Computed values

GGA-PBE run on monoclinic WNbTa2Se8 (space group P2/m, No. 10) finished: volume per atom = 21.9 Å³/atom
GFN1-xTB (tight binding) run on rhombohedral ordered InP0.8Sb0.2 (space group R3m, No. 160), biaxially strained by -1% in the (0001) plane finished: volume per atom = 27.6 Å³/atom
GGA-PBEsol run on Fe2InO4 (space group R-3m), -1.5% biaxial strain in the (0001) plane finished: volume per atom = 11.7 Å³/atom
GGA-PBE run on rutile-type CaBr2 (space group P42/mnm, No. 136), P = 1 GPa finished: volume per atom = 33.3 Å³/atom [experimental value: CaBr2 (Pnnm) at ambient pressure: volume = 32.74 Å³/atom (diffraction)]
GGA-PBEsol run on rhombohedral AlCoAg (space group R3m, No. 160) finished: volume per atom = 13.8 Å³/atom
MACE-MPA-0 (machine-learned potential) run on Pt2AuAg (space group P2/m) finished: volume per atom = 16.5 Å³/atom
PET-OMAD-S (machine-learned potential) run on cubic WPb3S6 (space group Fm-3m, No. 225) finished: volume per atom = 25.2 Å³/atom
MACE-MPA-0 (machine-learned potential) run on monoclinic AlGa2ScO6 (space group Cm, No. 8), biaxially strained by +1.5% in the (100) plane finished: volume per atom = 10.9 Å³/atom
GGA-PBEsol run on tetragonal Ni4CoSi10 (space group I4/m, No. 87), biaxially strained by -2% in the (001) plane finished: volume per atom = 12.6 Å³/atom
DFT-LDA run on tetragonal GaSe (space group I4/mcm, No. 140) finished: volume per atom = 21.3 Å³/atom [experimental value: GaSe (P63/mmc): volume = 24.13 Å³/atom (diffraction)]
GGA-PBE run on monoclinic ordered SnS0.5Te0.5 (space group Pm, No. 6), biaxially strained by +0.75% in the (010) plane finished: volume per atom = 32.1 Å³/atom
PET-OMat-S+D3(BJ) (machine-learned potential) run on HfSnS2Se2 (space group P3m1), -3% biaxial strain in the (0001) plane finished: volume per atom = 22.6 Å³/atom
PET-MAD-S 1.6 (machine-learned potential) run on Sc3CoC4 (space group Immm), +3% biaxial strain in the (001) plane finished: volume per atom = 11.5 Å³/atom [experimental value: unstrained Sc3CoC4 (Immm): volume = 11.11 Å³/atom (293 K, diffraction)]
DFT-LDA run on orthorhombic Al4CuRu (space group Cmmm, No. 65) finished: volume per atom = 13.6 Å³/atom
PET-MAD-S 1.6 (machine-learned potential) run on monoclinic ordered ZnSe0.5S0.25Te0.25 (space group Pm, No. 6), biaxially strained by -1.5% in the (010) plane finished: volume per atom = 22.9 Å³/atom
GGA-PBEsol run on tetragonal Ti3SrBa2O9 (space group P4mm, No. 99), biaxially strained by +2.4% in the (001) plane finished: volume per atom = 12.8 Å³/atom
PET-MAD-S 1.6 (machine-learned potential) run on cubic K (space group Fm-3m, No. 225) finished: volume per atom = 76.7 Å³/atom [experimental value: K (Im-3m): volume = 72.23 Å³/atom (78 K, diffraction)]
RPBE run on NiAl2 (space group I4/mmm), -1% biaxial strain in the (001) plane finished: volume per atom = 13.5 Å³/atom
SevenNet-l3i5 (machine-learned potential) run on rutile VO2 (remark: doubtful: it relaxed to a cell whose proportions differ from the given one's by over 8%) finished: volume per atom = 10.3 Å³/atom [experimental value: volume = 9.77 Å³/atom (diffraction)]
SevenNet-0 (machine-learned potential) run on YInGa2O6 (space group R32) finished: volume per atom = 11.3 Å³/atom
DFT-LDA run on dolomite-type CaB2SnO6, P = 3 GPa finished: volume per atom = 10.4 Å³/atom [experimental value: CaB2SnO6 (R-3) at ambient pressure: volume = 10.96 Å³/atom (diffraction)]
GGA-PBEsol run on orthorhombic Co3RuSi8 (space group Cmmm, No. 65) finished: volume per atom = 13.2 Å³/atom
SevenNet-0 (machine-learned potential) run on hexagonal WTiN2 (space group P-6m2, No. 187), P = 4 GPa finished: volume per atom = 9.9 Å³/atom
PBE+U run on orthorhombic V2Zn3O8 (space group Cmce, No. 64) finished: volume per atom = 11.7 Å³/atom